Calculated properties

* ZrO2 (P42/nmc): PET-MAD-S 1.6 (machine-learned potential) volume 11.3 Å³ per atom [experiment: volume 11.16 Å³/atom (diffraction)]
* ordered W$_{0.5}$Mo$_{0.5}$N (P3m1): GGA-PBE volume 11.9 Å³ per atom
* GaAl$_{2}$As$_{3}$ (Imm2): r²SCAN volume 22.8 Å³ per atom
* ordered Hg$_{0.5}$Zn$_{0.5}$Te (P-4m2), -3% axial strain in the [001] direction: PET-OMat-S (machine-learned potential) volume 32.8 Å³ per atom
* AlLuGa$_{2}$O$_{6}$ (R3), -2% axial strain in the [0001] direction: GGA-PBE volume 10.4 Å³ per atom
* 15R-ZnS: GGA-PBEsol volume 19.2 Å³ per atom [experiment: volume 19.85 Å³/atom (15-layer polytype, diffraction)]
* Cr3Si-type V$_{3}$As, (110) plane strained biaxially by +1.5%: GGA-PBE volume 13.5 Å³ per atom
* ordered Sn$_{0.25}$Ge$_{0.25}$Si$_{0.5}$O$_{2}$ (Imm2), at a pressure of 5 GPa: SevenNet-0 (machine-learned potential) volume 9.3 Å³ per atom
* MoTiSi2 (R-3m): PET-OMat-S (machine-learned potential) volume 16.0 Å³ per atom
* Sn$_{3}$CuO$_{4}$ (P4/mmm): MACE-MPA-0 (machine-learned potential) volume 18.4 Å³ per atom
* 8H-SiC (P63mc), +3% biaxial strain in the (0001) plane: PET-MAD-S 1.6 (machine-learned potential) volume 10.9 Å³ per atom [experiment: unstrained SiC (8-layer polytype, P63mc): volume 10.34 Å³/atom (diffraction)]
* MoP (P-6m2): GGA-PBE volume 14.5 Å³ per atom [experiment: volume 14.35 Å³/atom (diffraction)]
* Al8As7Sb (Pm): r²SCAN volume 23.6 Å³ per atom
* GaAgO$_{2}$ (R3m): PET-OMAD-S (machine-learned potential) volume 13.2 Å³ per atom [experiment: GaAgO2 (Pna21): volume 13.59 Å³/atom (293 K, diffraction)]
* CrMo$_{5}$N$_{6}$ (C2/m), (001) plane strained biaxially by -1%: GGA-PBEsol volume 9.4 Å³ per atom
* TiSnSrBaO$_{6}$ (Pmm2): TPSS volume 13.3 Å³ per atom
* ZnGaAlO$_{4}$ (R3m): PET-MAD-S 1.6+D3(BJ) (machine-learned potential) volume 10.2 Å³ per atom
* YAu2Tl (Fm-3m), at 1 GPa: PET-OMat-S (machine-learned potential) volume 22.0 Å³ per atom
* WNbO$_{5}$ (I4mm): vdW-DF-cx volume 18.3 Å³ per atom
* ScBN$_{2}$ (P-6m2): GGA-PBEsol volume 10.2 Å³ per atom
* ordered Ga$_{0.2}$Al$_{0.8}$As (R3m), (0001) plane strained biaxially by +2.4%: GFN1-xTB (tight binding) volume 22.8 Å³ per atom
* Ge$_{5}$C$_{3}$ (Cm), (001) plane strained biaxially by -1.5%: GFN1-xTB (tight binding) volume 15.3 Å³ per atom
* Al$_{3}$Ga$_{2}$InP$_{6}$ (P31m): r²SCAN volume 21.2 Å³ per atom
* Pb$_{2}$Ag (P6/mmm): PET-OMAD-S (machine-learned potential) volume 26.6 Å³ per atom